Simulation summary

Cd4 S3 Sn1 Te2 (space group I4mm, No. 107); LDA; atomic volume 23 A^3/atom
B1 Ga5 P6 (space group Cm, No. 8); PBEsol; mean distance d<sub>avg</sub> of the 4 nearest atoms from the B site 2.029 angstrom
rock-salt YSe (space group Fm-3m), -3% biaxial strain in the (001) plane; PBEsol; calculated E<sub>g</sub> 0.0 eV; vs measured: unstrained YSe (Fm-3m): band gap = 0 eV (a metal, no gap)
Cd1 Pb1 S2 (space group P4/mmm, No. 123); LAK (remark: doubtful: it includes the strain energy of another functional's geometry); E<sub>f</sub> -0.3 eV per atom
GeSi2O6 (space group C2), +2.4% uniaxial strain along [100], other dimensions held; rigid-ion Morse (force field); E(ε) − E(0) 1.828 meV atom⁻¹; longitudinal stress in uniaxial tension (+) or compression (−) 1.837 GPa
ilmenite CdTiO3 (space group R-3); PBE; atomic volume 12 A^3/atom; vs measured: volume = 11.85 Å³/atom (diffraction)
I2 Mo1 P2 W1 (space group P-6m2, No. 187); rev-vdW-DF2; unit-cell parameter a 3.375 angstrom; length of lattice vector c 12.36 angstrom; theoretical density 8.107 g/cm³; nearest-neighbor distance averaged over all atoms 2.626 angstrom
In2 La1 N3 (space group P-3m1, No. 164); PBE (remark: doubtful: the gap is so narrow that the bands may be inverted); m<sub>e</sub>* 0.12 m₀